| Crystal | Symmetry | System | Functional | Remark | Result | observed |
|---|---|---|---|---|---|---|
| wurtzite ZnO | - | - | DFT-PBEsol | - | lattice constant a 3.237 Å; lattice constant c 5.225 Å | a = 3.25, c = 5.2 Å |
| fluorite CeO2 | - | - | DFT-PBEsol | - | volume 13.1 Å³/atom | volume 13.20 Å³/atom (diffraction) |
| SrCu2Sb2(100) | No. 129 | 6.8 Å thick film | DFT-r2SCAN | - | work function 4.14 eV | - |
| GeSb2Te4 | No. 160 | - | LAK | doubtful: it includes the strain energy of another functional's geometry | formation energy 0.01 eV/atom | GeSb2Te4 (phase not stated): formation enthalpy -92 kJ/mol, or -0.136 eV/atom |
| stishovite (SiO2) | No. 136 | (100) slab, 8.5 Å thick film | HSE06@PBE | - | computed band gap 6.54 eV | bulk SiO2 (P42/mnm): optical gap 8.75 eV (single crystal, 290 K, optical absorption threshold) |
| CdO | F-43m | (110) surface, 10.7 Å film | DFT-PBEsol | - | ionization energy 5.81 eV | - |
| WMoS2Se2 | No. 156 | Cr at the W position (Cr_W), 1-in-4 replacement | SevenNet-l3i5+D3(BJ) (machine-learned potential) | - | substitution energy 0.73 eV | - |
| MnFe2 | No. 69 | - | PET-OMat-S (machine-learned potential) | - | formation energy 0.05 eV/atom | - |
| CuGaTe2 | No. 160 | Mg at the Cu position (Mg_Cu), 1-in-7 replacement | DFT-PBEsol | - | substitution energy -0.84 eV | - |
| HgZnSeTe | No. 160 | Bi at the Te position (Bi_Te), 1-in-7 replacement | LAK | doubtful: it includes the strain energy of another functional's geometry | substitution energy 1.39 eV | - |
| 2H-Si0.5Ge0.5(10-10) | - | 10.2 Å slab, dangling bonds saturated with H | DFT-PBE | - | electron affinity 3.59 eV | - |
| In2Ga3AlN6 | No. 156 | neutral Al on the In site (Al_In) (site 2 of 2), 36-atom supercell | r2SCAN+D4 | - | computed widest gap near the Fermi level 1.094 eV; computed gap between filled and empty levels 1.094 eV | - |
| BiInSe2Te | No. 160 | two-dimensional (2D) nanosheet, 1-layer-thick film | HSE06@PBE | doubtful | electron affinity 4.62 eV | - |
| Ga2InBAs4 | No. 6 | Sn at the Ga position (Sn_Ga) (site 1 of 2), 1-in-8 replacement | DFT-PBEsol | - | substitution energy 0.83 eV | - |
| ZrTa3C4 | No. 221 | - | DFT (LDA) | doubtful | density of states within about 0.4 eV of the Fermi level 0.317 states/eV per atom | - |
| GeBi3SbTe7 | P3m1 | neutral Sb interstitial, 36-atom cell, from the pure elements | DFT-r2SCAN | doubtful: it includes the strain energy of another functional's geometry | formation energy 2.33 eV | - |
| NbSSe | No. 187 | neutral Se vacancy defect (v_Se), 24-atom supercell | PBE+D3(BJ) | - | mean outward shift of the defect site's first shell of neighbours 0.173 Å; largest shift of a host atom 0.320 Å | - |
| ordered InSe0.5S0.5 | No. 164 | two-dimensional (2D) nanosheet, 2-layer stack | PBE+D3(BJ) | - | mean distance to the nearest neighbour 2.599 Å; height between the outermost atoms 13.60 Å; mean spacing of the layers 8.406 Å | - |
| InSb | Cmcm | Sn substituting for In (next to 6 Sb), 1 in 12 | DFT-PBE | - | density of states within about 0.4 eV of the Fermi level 0.417 states/eV per atom | - |
| YInB2N4(010) | No. 8 | 5.8 Å thick film | HSE06@PBE | - | computed band gap 1.89 eV | - |
| Sr2Bi2O4BrCl | No. 38 | - | DFT-PBEsol | doubtful | mean electron effective mass 0.63 m_e | - |
| Ga5AlN6 | No. 146 | - | DFT-PBE | - | elastic constant C13 82.71 GPa; elastic constant C33 361.0 GPa; elastic constant C44 91.74 GPa; Poisson's ratio (Hill average) 0.248; Vickers hardness (empirical estimate) 16.08 GPa | - |
| NbW3Te8 | No. 6 | - | r2SCAN+D3(BJ) | - | density of states within about 0.4 eV of the Fermi level 0.308 states/eV per atom | - |
| ZnGeO3 ilmenite(11-20) | - | 10.1 Å thick film | DFT-PBE | - | ionization energy 7.29 eV | - |